Simulation summary

According to r²SCAN0, ZrSeS [No. 156] has a cell parameter a of 3.741 Å and a lattice constant c of 6.301 Å.

According to HSE06+D3, α-PdSn2 has a cell parameter a of 6.446 Å and a lattice constant c of 23.754 Å. Experimentally, PdSn2 (I41/acd) has a = 6.492, c = 24.363 Å (tetragonal, powder XRD).

According to LDA, hexagonal erbium disilicide has a cell parameter a of 4.021 Å and a lattice constant c of 3.767 Å. Experimentally, it has a = 3.799, c = 4.09 Å (hexagonal, AlB2 type, Si-deficient, also given as ErSi1.7).

At the rev-vdW-DF2 level, monoclinic Sr2CaWO6 shows a cell parameter a of 5.759 Å, a unit-cell parameter b of 5.885 Å, a lattice constant c of 10.029 Å and an angle β between lattice vectors a and c of 125.20 deg. Measurements on it find a = 5.77, b = 5.854 Å (powder X-ray diffraction, on the paper's own axes).

At the BEEF-vdW level, YbIn3 [No. 221] shows a cell parameter a of 4.717 Å. Experiment gives it a = 4.616 Å (ordered Cu3Au type).

According to revPBE, Ho-211 (BaHo2CuO5) has a cell parameter a of 12.272 Å, a unit-cell parameter b of 5.717 Å and a lattice constant c of 7.281 Å. In the lab, BaHo2CuO5 (Pnma) shows a = 12.182, b = 5.663, c = 7.134 Å (diffraction, on the paper's own axes).

At the rev-vdW-DF2 level, Pt2B [No. 194] shows a cell parameter a of 2.928 Å and a lattice constant c of 10.378 Å.

According to r²SCANh, Cs3Bi2I6Cl3 [No. 164] has a cell parameter a of 8.335 Å and a lattice constant c of 10.092 Å. In the lab, it shows a = 8.244, c = 10.034 Å (trigonal layered <111> halide perovskite, 300 K, synchrotron powder XRD refinement).

According to SCAN, CrB-type ScSi [Cmcm] has a cell parameter a of 3.987 Å, a unit-cell parameter b of 9.879 Å and a lattice constant c of 3.651 Å. In the lab, ScSi (Cmcm) shows a = 3.988, b = 9.882, c = 3.659 Å (powder, experimental cell quoted from ICSD 42946, on the paper's own axes).

According to r2SCAN, alpha-MnMoO4 [C2/m] has a cell parameter a of 10.478 Å, a unit-cell parameter b of 9.479 Å, a lattice constant c of 7.143 Å and an angle β between lattice vectors a and c of 106.72 deg. Experiment gives it a = 10.469, b = 9.516, c = 7.143 Å (single crystal, single-crystal X-ray diffraction, on the paper's own axes).

At the RPBE level, rhombohedral bismuth shows a cell parameter a of 4.598 Å and a lattice constant c of 12.833 Å. Measurements on Bi (R-3m) find a = 4.55, c = 11.85 Å (R-3m).

At the HSE06+D3 level, L12 ZrRh3 [No. 221] shows a cell parameter a of 3.858 Å. Measurements on it find a = 3.926 Å (Cu3Au type).

According to vdW-DF2, rock-salt NaF [Fm-3m] has a cell parameter a of 4.675 Å. Measurements on it find a = 4.62 Å (298 K).

At the MS2 level, thulium nickel borocarbide [No. 139] shows a cell parameter a of 3.449 Å and a lattice constant c of 10.497 Å. Experimentally, TmNi2B2C (I4/mmm) has a = 3.494, c = 10.613 Å (diffraction).

At the PBEsol level, rock-salt TaC [Fm-3m] shows a cell parameter a of 4.441 Å. Experimentally, it has a = 4.454 Å (cubic).

According to LDA, ZrTe3O8 [No. 206] has a cell parameter a of 11.012 Å. When ZrTe3O8 (Ia-3) is measured, a = 11.308 Å (293 K, diffraction).

At the optB86b-vdW level, K2Hg3Sn2S8 [Aea2] shows a cell parameter a of 19.645 Å, a unit-cell parameter b of 9.982 Å and a lattice constant c of 8.362 Å. When it is measured, a = 19.563, b = 9.853, c = 8.467 Å (293 K, diffraction, on the paper's own axes).

According to HSE06+D3, Ba3P3O10Cl [Pca21] has a cell parameter a of 14.114 Å, a unit-cell parameter b of 5.544 Å and a lattice constant c of 14.073 Å. Experimentally, Ba3P3O10Cl (Pca21) has a = 14.277, b = 5.597, c = 14.159 Å (293 K, diffraction, on the paper's own axes).

According to r²SCANh, K3Ta2AsSe11 [No. 9] has a cell parameter a of 15.043 Å, a unit-cell parameter b of 13.190 Å, a lattice constant c of 10.055 Å and an angle β between lattice vectors a and c of 100.08 deg.

At the AM05 level, TbN [Fm-3m] shows a cell parameter a of 4.888 Å. In the lab, it shows a = 4.93 Å (powder).

At the rev-vdW-DF2 level, orthorhombic barium iodide shows a cell parameter a of 8.854 Å, a unit-cell parameter b of 5.259 Å and a lattice constant c of 10.678 Å. Measurements on BaI2 (Pnma) find a = 8.922, b = 5.304, c = 10.695 Å (diffraction, on the paper's own axes).

At the B3LYP level, alpha-tantalum hemicarbide [No. 164] shows a cell parameter a of 3.138 Å and a lattice constant c of 4.957 Å. Experimentally, it has a = 3.105, c = 4.944 Å (hcp).

According to PBEsol, L12 LuPt3 [Pm-3m] has a cell parameter a of 4.024 Å. Experiment gives it a = 4.027 Å (diffraction).

According to optB86b-vdW, TiNiSb [F-43m] has a cell parameter a of 5.910 Å. Measurements on it find a = 5.878 Å (diffraction).

According to optB86b-vdW, CsSbSe2 [No. 14] has a cell parameter a of 7.556 Å, a unit-cell parameter b of 10.152 Å, a lattice constant c of 7.512 Å and an angle β between lattice vectors a and c of 102.73 deg.

According to PBE, orthorhombic cesium lead bromide has a cell parameter a of 8.530 Å, a unit-cell parameter b of 11.894 Å and a lattice constant c of 8.262 Å. As measured, it has a = 5.874 Å (perovskite, on the paper's own axes).

According to HSE06+D3, CrF2 [P21/c] (remark: D3 may have made this false) has a cell parameter a of 3.544 Å, a unit-cell parameter b of 4.666 Å, a lattice constant c of 5.513 Å and an angle β between lattice vectors a and c of 122.21 deg. In the lab, CrF2 (P21/c) shows a = 3.513, b = 4.713, c = 5.565 Å (293 K, powder XRD, on the paper's own axes).

At the HSEsol level, yttrium gallium garnet [No. 230] shows a cell parameter a of 12.175 Å. Experiment gives Y3Ga5O12 (Ia-3d) a = 12.273 Å.

At the r2SCAN level, cesium sulfate [No. 62] shows a cell parameter a of 8.292 Å, a unit-cell parameter b of 6.271 Å and a lattice constant c of 10.975 Å. Experiment gives it a = 8.218, b = 6.244, c = 10.916 Å (diffraction, on the paper's own axes).

According to LDA, cotunnite-type CaH2 [Pnma] has a cell parameter a of 5.718 Å, a unit-cell parameter b of 3.481 Å and a lattice constant c of 6.599 Å. When it is measured, a = 5.995, b = 3.598, c = 6.806 Å (293 K, diffraction, on the paper's own axes).

At the PBE+D3 level, pyrite-type osmium disulfide shows a cell parameter a of 5.615 Å. In experiments on it, a = 5.62 Å (pyrite type).

At the optB86b-vdW level, GdRu2 [No. 194] shows a cell parameter a of 5.234 Å and a lattice constant c of 8.939 Å. When GdRu2 (P63/mmc) is measured, a = 5.276, c = 8.904 Å (MgZn2 type (C14)).